compound  space group  method  compression modulus [GPa]  experimental value
LiCdBiF<sub>6</sub>  P3  SevenNet-0 (machine-learned potential)  64  -
sodium antimonite  C2/c  GGA-PBEsol  39  -
Ba<sub>2</sub>Ag  P-3m1  HSE  10  -
Sc<sub>3</sub>Ru<sub>3</sub>BP<sub>2</sub>  P-62m  GGA-PBEsol  192  -
molybdenum diphosphide  C2/m  r²SCAN  186  MoP2 (Cmc21): bulk modulus = 238 GPa (equation-of-state fit to compression data)
KIrSe<sub>2</sub>  P-3m1  optB88-vdW  59  -
cadmium oxide  Cmc2<sub>1</sub>  GGA-PBEsol  102  CdO (monteponite, Fm-3m): bulk modulus = 148 GPa (isothermal)
Rh2Ni3  Immm  GGA-PBEsol  220  -
YAl2GaN4  Pmm2  GGA-PBEsol  164  -
LuBiV<sub>2</sub>O<sub>8</sub>  I-4  PET-OMat-S (machine-learned potential)  138  -
CoPdCu  Imm2  MACE-MPA-0 (machine-learned potential)  153  -
ScZn<sub>2</sub>  P-62m  GGA-PBEsol  89  -
Pt<sub>2</sub>Ni<sub>2</sub>GeSi  P4mm  GGA-PBEsol  221  -
Cu3C  P6322  GGA-PBEsol  151  -
WZn<sub>2</sub>Ga  P4/mmm  GGA-PBEsol  163  -
LaY<sub>2</sub>AlN  P4/mmm  r²SCAN  84  -